Simulation summary

Al₆Fe₆Hf (#71) by r2SCAN -> volume 13.6 Å³/atom
EuS₄Tb₂ (#122) by r2SCAN -> volume 21.6 Å³/atom
Al₂O₉V₄ (#165) by r2SCAN -> volume 9.5 Å³/atom
Al₂GaP₃ (#44) by r2SCAN -> volume 20.5 Å³/atom
Ag₂GeS₂Te (#44) by r2SCAN -> volume 25.3 Å³/atom
O₂Ti-II by r2SCAN -> volume 10.2 Å³/atom; vs expt.: O2Ti (P42/mnm): volume = 10.39 Å³/atom (diffraction)
B₂Ni₃Pt₂ (#12) by r2SCAN -> volume 10.5 Å³/atom
LiTi4N5 (I4/m) by r2SCAN -> volume 9.2 Å³/atom
Hf₄N₄Ti (#87) by r2SCAN -> volume 12.4 Å³/atom
AlGa₂N₃ (#36) by r2SCAN -> volume 11.1 Å³/atom
Mg₃N₂ (#206) by r²SCAN+rVV10 -> volume 12.2 Å³/atom
InTc₂Zr₃ (#123) by r2SCAN -> volume 19.2 Å³/atom